DFT results

When InAs (wurtzite, P63mc) is measured, the band gap is 0.44 eV (nanostructure, 300 K, polarized photocurrent spectroscopy). When wurtzite InAs (P63mc) (+2.4% biaxial strain in the (11-20) plane) is calculated with DFT-HSE06 (remark: doubtful: the step to a band edge, which was taken from another method's bands, may not hold here), the calculated band gap is 0.00 eV.
We ran DFT-PBE on ZrPdSi2 (Pmn21) (uniaxial strain ∥ [001]: +2%, transverse dimensions constant) and found that its density of states within about 0.2 eV of the Fermi level is 0.287 states/eV per atom.
We ran DFT-PBEsol on La2Pd2ZnSn (Pc) (under biaxial strain of +1.2% in the (100) plane) and found that its lattice constant a is 5.776 Å, its lattice constant b is 5.936 Å, its lattice constant c is 8.708 Å, its density is 8.204 g/cm³, its mean distance to the nearest neighbour is 2.729 Å and its shortest distance from La to its first shell of neighbours is 3.040 Å.
When LiInTe2 (I-42d) is measured, the band gap is 1.46 eV (chalcopyrite). When chalcopyrite LiInTe2 is calculated with DFT-r2SCAN, the calculated band gap is 1.92 eV.
When Y5Ga2N7 (R3m) is calculated with PET-OMat-S (machine-learned potential), the elastic constant C44 is 24.25 GPa, the Poisson's ratio (Hill average) is 0.360, the longitudinal speed of sound in a polycrystal is 5.705 km/s, the transverse speed of sound in a polycrystal is 2.669 km/s and the elastic Debye temperature is 350.8 K.
When CoNiSi (F-43m) is calculated with DFT-r2SCAN, the net moment is 0.66 μB/atom.
When AuBiSn2O6 (Pmm2) is calculated with DFT-PBE, the energy of formation is -1.03 eV/atom.
We ran DFT-r2SCAN on Cd2Zn2S3Se (P3m1) and found that its lowest optical phonon at the zone centre (negative if imaginary) is 33.86 cm⁻¹.
When SrIn2TiO6 (R32) is calculated with AM05, the volume is 13.3 Å³/atom.
Experimentally, unstrained LuBa2Cu3O6 (P4/mmm) has a volume of 14.55 Å³/atom (diffraction). When LuBa2Cu3O6 (P4/mmm) (under biaxial strain of +1% in the (110) plane) is calculated with DFT-PBEsol, the volume is 14.4 Å³/atom.
Measurements on W0.5Mo0.5Se2 (monolayer, P63/mmc) find an optical gap of 1.65 eV (monolayer, 12 K, photoluminescence). We ran GLLB-SC on ordered W0.5Mo0.5Se2 (P-6m2) (under biaxial strain of +2% in the (0001) plane) and found that its calculated band gap is 1.10 eV.
When GaAl6PAs6 (Imm2) is calculated with PET-OMat-S+D3(BJ) (machine-learned potential), the volume is 22.4 Å³/atom.